Calculated properties

Crystal	Symmetry	Case	Functional	Remark	Result	expt.
1T-ZrS<sub>2</sub>	-	-	r²SCAN0	of the electrons alone, at long wavelengths	refractive index 2.51; birefringence 0.738	refractive index = 1.74 (at 589 nm, least principal value)
EuSe2	I4/mcm	-	DFT (PBEsol)	-	volume 24.4 Å³ per atom	-
La<sub>3</sub>Si<sub>2</sub>	P4/mbm	-	SCAN	-	volume 28.1 Å³ per atom	-
KEuSiS<sub>4</sub>	P2<sub>1</sub>	-	r²SCANh	-	net moment 0.86 μB per atom	-
Pb<sub>2</sub>V<sub>2</sub>O<sub>5</sub>(SeO<sub>3</sub>)<sub>2</sub>	P-1	-	optB86b-vdW	-	lattice constant a 6.837 Å; lattice constant b 7.182 Å; lattice constant c 9.846 Å; cell angle α 96.71 degrees; cell angle β 93.02 degrees; cell angle γ 95.36 degrees	-
Cr2O3	R-3c	-	r2SCAN meta-GGA	-	volume 9.6 Å³ per atom	volume = 9.64 Å³/atom (298 K, diffraction)
CsTmZnTe<sub>3</sub>	Cmcm	-	revTPSS	-	volume 35.7 Å³ per atom	volume = 34.86 Å³/atom (153 K, diffraction)
rock-salt InTe	-	-	revPBE	-	energy of formation -0.29 eV per atom	InTe (I4/mcm): formation enthalpy = -17.2 kcal/mol (298 K)
pyromorphite (Pb<sub>5</sub>(PO<sub>4</sub>)<sub>3</sub>Cl)	-	-	r²SCAN0	-	lattice constant a 10.011 Å; lattice constant c 7.293 Å	a = 9.976, c = 7.351 Å (pyromorphite)
rock-salt CeS	-	-	r²SCAN+D4	-	lattice constant a 5.789 Å	a = 5.763 Å (NaCl type)
Cs<sub>2</sub>AgF<sub>4</sub>	Cmce	-	PBE+D3	-	spin moment of Ag 0.46 μB	-
orthorhombic CuGeO<sub>3</sub>	Pmma	on the r2SCAN+U+rVV10 structure	HSE06 hybrid DFT	on the structure from r²SCAN+U+rVV10	electronic permittivity 3.51	electronic permittivity = 3 (along y, axis labelled y in source)
CePt<sub>2</sub>	Fd-3m	-	rVV10	-	volume 20.1 Å³ per atom	-
monoclinic TlGaSe2	C2/c	on the r2SCAN+rVV10 structure	mTASK	-	calculated band gap 2.59 eV	band gap = 1.93 eV (indirect)
rhodochrosite (MnCO3)	-	-	RPBE	-	bulk modulus 83 GPa	bulk modulus = 107 GPa
SiB<sub>6</sub>	Pm-3m	-	r²SCAN+rVV10	from a calculation that gave no moduli	elastic constant C11 421 GPa; elastic constant C12 23.5 GPa; elastic constant C13 23.5 GPa; elastic constant C33 421 GPa; elastic constant C44 -13.7 GPa; elastic constant C66 -13.7 GPa	-
chalcopyrite CdSnAs<sub>2</sub>	-	-	HSE06 hybrid DFT	-	bulk modulus 55 GPa	-
hemimorphite (Zn<sub>4</sub>Si<sub>2</sub>O<sub>7</sub>(OH)<sub>2</sub>·H<sub>2</sub>O)	-	-	RPBE	-	lattice constant a 8.663 Å; lattice constant b 10.932 Å; lattice constant c 5.258 Å	a = 8.367, b = 10.73, c = 5.115 Å (diffraction, on the paper's own axes)
Cs2ZnGe3S8	P21/c	-	HSE06+D3	it relaxed far from the starting structure	energy of formation -0.86 eV per atom	-
A15 Zr3Au	Pm-3n	-	vdW-DF-cx	-	lattice constant a 5.455 Å	a = 5.482 Å (A15)
corundum (Al<sub>2</sub>O<sub>3</sub>)	-	-	r²SCAN+rVV10	-	isotropic shear modulus 167 GPa; isotropic Young's modulus 412 GPa; isotropic Poisson's ratio 0.235; elastic constant C11 504 GPa; elastic constant C12 165 GPa; elastic constant C13 123 GPa	shear modulus = 152 GPa (α, 99.5% purity commercial ceramic), Young's modulus = 380 GPa (corundum, synthetic), Poisson's ratio = 0.26 (FP alumina fiber), C11 = 496 GPa (α, single crystal), C12 = 163.97 GPa (trigonal, single crystal, 300 K), C13 = 115 GPa (sapphire, 293 K)
beta-GaS	P6<sub>3</sub>/mmc	-	HSE06 hybrid DFT	-	lattice constant a 3.601 Å; lattice constant c 17.076 Å	a = 3.586 Å (GaS type)
B2 ScRh	Pm-3m	-	PBE+D3	-	volume 16.2 Å³ per atom	volume = 16.45 Å³/atom (diffraction)
CuSe<sub>3</sub>Br	Pmna	-	DFT (PBEsol)	-	energy of formation -0.12 eV per atom	-